First-principles data

- In₃Co (space group P4₂/mnm, #136), ε_biax = +1.5% in the (001) plane: DFT (PBEsol) unit cell dimension a 6.871 angstrom, lattice parameter c 6.903 angstrom, ρ_calc 8.222 g/cm3, nearest-neighbor distance averaged over all atoms 2.599 angstrom, smallest first-neighbour distance of cobalt 2.595 angstrom, d_max from Co to its first coordination shell 2.938 angstrom; vs measured: unstrained In3Co (P42/mnm): a = 6.828, c = 7.091 Å (single crystal, single-crystal XRD)
- Ru2Co3Cu5 (space group P-6m2): DFT (PBE) unit cell dimension a 2.605 angstrom, lattice parameter c 20.70 angstrom, ρ_calc 9.512 g/cm3, nearest-neighbor distance averaged over all atoms 2.550 angstrom, smallest first-neighbour distance of copper 2.560 angstrom, d_max from Cu to its first coordination shell 2.605 angstrom